Computed values

## Co6 Ge1 Si2 Zn3 in Cmmm, +2% biaxial strain parallel to (001)
LDA results
calculated band gap: 0.00 eV

## KNbO3 in Amm2
DD-RSH-CAM results
calculated band gap: 4.42 eV

## ordered SnS1.5Se0.5 in Pm
rVV10 results
calculated band gap: 0.77 eV

## Cd2 S2 Se3 Zn3 in R3m, -2% biaxial strain parallel to (11-20)
HSE06 results
calculated band gap: 1.77 eV

## L10 MnPd, uniaxial ε_[110] = -2.25%, ε⊥ = 0
HSE06 results
calculated band gap: 0.00 eV

## Nb2O3 in C2/c
HSE12s+SOC results
calculated band gap: 0.00 eV

## Mg2PN3 in Cmc21
SOGGA11-X results
calculated band gap: 7.23 eV
measured: band gap = 5.3 eV (powder, N K-edge X-ray emission and absorption spectroscopy)

## Li1 Lu1 Te2 in P-3m1
HSE06 results
calculated band gap: 1.70 eV

## Ga1 Li2 in Cmcm, under uniaxial strain of +1% in the [010] direction
HSE06 results
calculated band gap: 0.00 eV

## La1 N1 Ni1 in P4_2/mmc
PBEsol results
calculated band gap: 0.00 eV

## Ga2 S2 Se1 in Cc, (001)-plane biaxial strain: -3%, cell clamped out of plane
HSE06 results
calculated band gap: 2.83 eV

## Ba1 Ca1 Sr2 Zn1 in P4/mmm
r2SCAN results
calculated band gap: 0.00 eV

## Hf1 O8 Sn3 in C222
r2SCAN+D3(BJ)-ATM results
calculated band gap: 3.21 eV

## wurtzite gallium(III) phosphide, -2.25% biaxial strain parallel to (11-20)
GW (G0W0 from HSE06) results
calculated band gap: 1.95 eV
measured: GaP (wurtzite, P63mc): band gap = 2.13 eV (nanostructure, 4 K)

## Ga1 In5 P4 Sb2 in C222, uniaxial ε_[010] = +1%, ε⊥ = 0
B1WC results
calculated band gap: 0.52 eV

## Au1 Nd2 Si2 Zn1 in P-6m2, P = 2 GPa
r2SCAN results
calculated band gap: 0.00 eV

## In4 N3 Sb1 in Pmm2
HSE06 results
calculated band gap: 0.00 eV

## GeS2 in P3121
HISS results
calculated band gap: 3.60 eV
measured: GeS2 (phase not stated): band gap = 3.4 eV

## beta-PbO in Pbcm
HSE06 results
calculated band gap: 2.85 eV
measured: band gap = 2.8 eV (massicot)

## HfZrTiS6 in Cm, +2.4% uniaxial strain along [010], other dimensions held
HSE06+D3(BJ) results
calculated band gap: 1.36 eV

## S7 Sn3 Te1 V1 in P3m1
HSE06+D3(BJ) results
calculated band gap: 0.00 eV

## Ca1 Cs2 Mg1 Sb2 in P-4m2
mTASK results
calculated band gap: 3.11 eV

## Co2 Mg1 Mn1 in P4/mmm, -1.5% biaxial strain parallel to (001)
r2SCAN+rVV10 results
calculated band gap: 0.00 eV

## Cu2 Hf1 Rh2 Sc1 Si4 in C222
HSE06 results
calculated band gap: 0.00 eV

## ordered In0.8Ga0.2As in Imm2, under uniaxial strain of -3% in the [100] direction
vdW-DF2 results
calculated band gap: 0.00 eV
measured: In0.8Ga0.2As (alloy, zinc blende, F-43m): band gap = 0.55 eV (film, 77 K, photoluminescence)

## davemaoite (calcium metasilicate) in Pm-3m, uniaxial ε_[001] = +2%, ε⊥ = 0
AK13 results
calculated band gap: 4.66 eV

## Al1 N2 Ti7 in Fm-3m
r2SCAN+SOC results
calculated band gap: 0.00 eV

## Ag2 B1 in P6_3/mmc
optPBE-vdW results
calculated band gap: 0.00 eV

## Ba1 Bi2 O4 in C2/m, +2.4% biaxial strain parallel to (100)
RS-DDH results
calculated band gap: 4.23 eV

## As1 H1 in Ama2
HSE06+D3(BJ) results
calculated band gap: 0.85 eV

## Hg4 Na4 Se1 Te3 in Cm
r2SCAN results
calculated band gap: 1.33 eV

## Al1 Bi2 F1 O4 in C2/m
HSE06 results
calculated band gap: 4.07 eV